DFT results

Calculations on rock-salt SrSe (Fm-3m) with r2SCAN meta-GGA yield an incompressibility of 45 GPa. In experiments on it, the bulk modulus is 45.2 GPa (powder).
With r2SCAN meta-GGA, we obtain for LiFe<sub>2</sub>NbO<sub>6</sub> (Pbcn) an incompressibility of 143 GPa.